DFT results

crystal  space group  system  method  remark  result  measured
RuSc₂Zn₂  I4/mmm, tetragonal  -  LDA (VWN)  doubtful  average DOS within approximately ±0.2 eV of the Fermi level 0.325 states/eV per atom  -
Lu2C3N6  R-3c  -0.8% uniaxial strain along [1-100]  r2SCAN  -  lowest ω_opt(Γ) (< 0 if imaginary) 51.10 1/cm; mean high-frequency relative permittivity 3.641; zero-frequency electronic refractive index (directional average) 1.908  -
As₂Ga₃InP₂  R3m, rhombohedral  strained +2.25% in shear between [0001] and [11̄00]  GFN1-xTB (tight binding)  without LO-TO splitting  ω_max(Γ) 342 1/cm  -
Au3SnBi2  I4/mmm  -  LDA  -  average volume per atom 23.6 Å³ per atom  -
In2SnCl2Br2  C2/m  -  LDA  -  calculated minimum direct band gap 1.560 eV  -
LaTiTaO6  P-31c  +0.5% biaxial strain in the (0001) plane  r2SCAN  without LO-TO splitting  ω_max(Γ) 752 1/cm  -
orthorhombic ZnGeN2  Pna21  -  r2SCAN  -  unit cell dimension a 5.447 Å; b-axis lattice constant 6.425 Å; cell length c 5.188 Å; D_calc 6.074 g/cc; mean NN distance 1.898 Å  a = 5.454, b = 6.441, c = 5.194 Å (diffraction, on the paper's own axes)
AgCuHgSiTe₄  I4̄, tetragonal  -  vdW-DF-cx  -  average volume per atom 29.3 Å³ per atom  -